First-principles data

Ta3W2Co in P4/mmm, no. 123 was studied in SevenNet-l3i5 (machine-learned potential), where its V/N equals 16.1 A^3/atom.
In3BO3 in P63/m, no. 176 was studied in GGA-PBEsol, where its V/N equals 16.7 A^3/atom.
CsHg2GaSe4 in I222 was studied in SevenNet-0 (machine-learned potential), where its V/N equals 35.3 A^3/atom.
ordered PbGeP0.5As1.5 in C2, no. 5 was studied in GGA-PBEsol, where its V/N equals 24.7 A^3/atom.
Within r2SCAN+D3(BJ), Zr3S3Se2Te in Cm, no. 8 is found to have a V/N of 25.4 A^3/atom.
Within r²SCAN, CuAgGa2Se4 in I-4 is found to have a V/N of 23.3 A^3/atom.
Within r²SCAN, MgHfIr2 in Fm-3m, no. 225 is found to have a V/N of 15.9 A^3/atom.
CrB-type ScSi in Cmcm (-1% uniaxial strain along [010]) was studied in HSE, where its V/N equals 17.8 A^3/atom.
LaTiPt2Al in I-4m2, no. 119 was studied in MACE-MPA-0 (machine-learned potential), where its V/N equals 20.3 A^3/atom.
Experiment gives unstrained SrSiO3 (C2/c) a volume of 14.87 Å³/atom (293 K, diffraction). SrSiO3 in Pm-3m (+3% uniaxial strain along [110]) was studied in r²SCAN, where its V/N equals 10.0 A^3/atom.
Cr5Mn in Cmmm, no. 65 was studied in SevenNet-l3i5 (machine-learned potential), where its V/N equals 11.4 A^3/atom.
Within AM05, BaLu2O4 in Fd-3m, no. 227 is found to have a V/N of 16.7 A^3/atom.